DFT results

Task: estimate the HSEsol result for antifluorite K$_{2}$Se.
Answer: E$_{f}$ -1.21 eV/atom
Experiment gives it a formation enthalpy of -373 kJ/mol (CaF2 structure (C1), 298 K).

Q: What does PBE0 give for wolframite-type MnMoO$_{4}$ (space group P2/c)?
A: The atomic volume is 11.4 Å³/atom.
When MnMoO4 (C2/m) is measured, the volume is 14.23 Å³/atom (diffraction).

Task: estimate the HSEsol result for cubic NaBa$_{4}$Sb$_{3}$O$_{12}$ (space group Im$\bar{3}$m) (remark: of the electrons alone, at long wavelengths).
Answer: optical index n 1.95 and linear birefringence 0.000

Task: estimate the PET-OMat (a learned potential that was trained on PBE), at its own relaxed structure and not DFT's result for B2 PdAl (space group Pm-3m).
Answer: E$_{f}$ -0.87 eV/atom
Experiment gives PdAl (phase not stated) a formation enthalpy of -185 kJ/mol.

Task: estimate the HSE06+D3 result for orthorhombic GdPd (space group Cmcm).
Answer: spin contribution to the Gd magnetic moment 7.10 μ_B

Task: estimate the r²SCAN result for orthorhombic CuFe$_{2}$S$_{3}$ (remark: in its own antiferromagnetic order).
Answer: magnetic moment 0.00 μ_B/atom

Task: estimate the evGW0 result for orthorhombic BaLa$_{2}$In$_{2}$Se$_{7}$ (space group Pbam) (at the r2SCAN+rVV10 geometry).
Answer: calculated minimum direct energy gap 2.02 eV

Task: estimate the r²SCAN result for cubic KNbO$_{3}$ (space group Pm$\bar{3}$m).
Answer: E$_{f}$ -2.77 eV/atom
In the lab, KNbO3 (orthorhombic perovskite, Amm2) shows a formation enthalpy of -1336 kJ/mol (powder, 298 K, oxide melt solution calorimetry with thermochemical cycle).

Task: estimate the PBE0 result for cubic HgCr$_{2}$Se$_{4}$ (space group Fd$\bar{3}$m).
Answer: E$_{f}$ -0.74 eV/atom

Task: estimate the GGA-PBE result for cubic Mn$_{3}$Si (space group Fm$\bar{3}$m).
Answer: atomic volume 11.2 Å³/atom
Experimentally, it has a volume of 11.71 Å³/atom (diffraction).

Q: What does optB88-vdW give for rutile MgF2 (space group P42/mnm)?
A: The atomic volume is 11.1 Å³/atom.
When it is measured, the volume is 10.73 Å³/atom (diffraction).

Q: What does rVV10 give for scheelite-type SrMoO$_{4}$ (space group I4$_{1}$/a) (remark: without LO-TO splitting)?
A: The ω$_{max}$(Γ) is 854 cm-1.
In the lab, it shows a highest zone-centre phonon of 886 cm⁻¹ (powder, FT-Raman).

Q: What does r²SCAN give for NaAsS2 (space group P21/c)?
A: The calculated band gap is 1.50 eV.
Experiment gives it a band gap of 2.23 eV.

Q: What does r2SCANh give for rhombohedral Na$_{3}$Li(SO$_{4}$)$_{2}$·6H$_{2}$O (space group R3c)?
A: The elastic tensor component C$_{33}$ is 58.7 GPa, the elastic tensor component C$_{44}$ is 14.7 GPa and the elastic tensor component C$_{66}$ is 17.2 GPa.

Task: estimate the r2SCAN+rVV10 result for cesium silver indium chloride double perovskite.
Answer: E$_{f}$ -1.75 eV/atom

Q: What does revPBE give for tetragonal zircon BiVO$_{4}$ (space group I4$_{1}$/amd)?
A: The unit-cell edge length a is 7.468 angstrom and the lattice parameter c is 6.496 angstrom.
In experiments on it, a = 7.3, c = 6.457 Å (powder).

Q: What does r2SCAN+rVV10 give for chalcopyrite ZnGeP2 (space group I-42d)?
A: The E$_{f}$ is -0.28 eV/atom.
Measurements on it find a formation enthalpy of -96.7 kJ/mol.

Task: estimate the PET-OMat (a learned potential that was trained on PBE), at its own relaxed structure and not DFT's result for ottemannite Sn$_{2}$S$_{3}$.
Answer: atomic volume 25.4 Å³/atom
Experimentally, Sn2S3 (Pnma) has a volume of 23.28 Å³/atom (diffraction).

Task: estimate the vdW-DF2 result for B3 BeTe.
Answer: atomic volume 24.1 Å³/atom

Q: What does r2SCANh give for triclinic LiSrAl$_{3}$N$_{4}$ (space group P$\bar{1}$)?
A: The E$_{f}$ is -1.38 eV/atom.

Task: estimate the HSEsol result for orthorhombic NaBaP$_{3}$O$_{9}$ (space group P2$_{1}$2$_{1}$2$_{1}$).
Answer: unit-cell edge length a 5.778 angstrom, lattice constant b 11.024 angstrom and lattice parameter c 12.249 angstrom
When it is measured, a = 5.785, b = 11.055, c = 12.278 Å (diffraction, on the paper's own axes).

Q: What does GGA-PBE give for dolomite CaMg(CO$_{3}$)$_{2}$ (space group R$\bar{3}$)?
A: The bulk modulus is 87 GPa.
In the lab, CaMg(CO3)2 (R-3) shows a bulk modulus of 94 GPa (dolomite).

Task: estimate the r2SCAN0 result for wurtzite GaN.
Answer: total (electronic + ionic) dielectric constant 9.2
When it is measured, the static permittivity is 9 (wurtzite).

Task: estimate the GGA-PBE result for rocksalt AgCl (space group Fm$\bar{3}$m) (remark: of the electrons alone, at long wavelengths).
Answer: optical index n 2.23 and linear birefringence 0.000
As measured, AgCl (Fm-3m) has a refractive index of 1.98 (face centered cubic, at 10000 nm).

Task: estimate the revTPSS result for RbH2PO4 (space group I-42d).
Answer: unit-cell edge length a 7.685 angstrom and lattice parameter c 7.324 angstrom
In experiments on it, a = 7.607, c = 7.299 Å (neutron diffraction).

Task: estimate the B3LYP result for zincblende CdTe (space group F$\bar{4}$3m) (remark: without LO-TO splitting).
Answer: ω$_{max}$(Γ) 126 cm-1
In the lab, it shows a highest zone-centre phonon of 141 cm⁻¹ (Raman scattering).

Q: What does BEEF-vdW give for monoclinic YCd$_{4}$O(BO$_{3}$)$_{3}$ (space group Cm)?
A: The unit-cell edge length a is 8.042 angstrom, the lattice constant b is 16.010 angstrom, the lattice parameter c is 3.541 angstrom and the unit cell parameter beta is 100.20 °.

Q: What does AFQMC, under hydrostatic pressure give for chalcopyrite CuGaS$_{2}$ (using the r²SCAN-relaxed structure) (remark: in a supercell of 8 atoms, carried to the infinite crystal by the RPA)?
A: The bulk modulus is 88 GPa.
In the lab, CuGaS2 (I-42d) shows a bulk modulus of 96 GPa.

Q: What does revPBE+D3 give for antiperovskite MgNi$_{3}$C?
A: The magnetic moment is 0.00 μ_B/atom.

Task: estimate the optB88-vdW result for iron pyrite (FeS$_{2}$).
Answer: elastic tensor component C$_{33}$ 388 GPa, elastic tensor component C$_{44}$ 109 GPa and elastic tensor component C$_{66}$ 109 GPa
Experimentally, it has a C44 of 109.4 GPa (single crystal, 300 K).

Task: estimate the HSEsol result for AgCd2GaS4 (space group Pmn21).
Answer: E$_{f}$ -0.70 eV/atom

Q: What does r2SCANh give for monoclinic CuMnO$_{2}$ (space group C2/m)?
A: The spin contribution to the Mn magnetic moment is 3.31 μ_B.
In experiments on it, the ordered moment is 3.03 μB (for Mn, 4 K, neutron powder diffraction).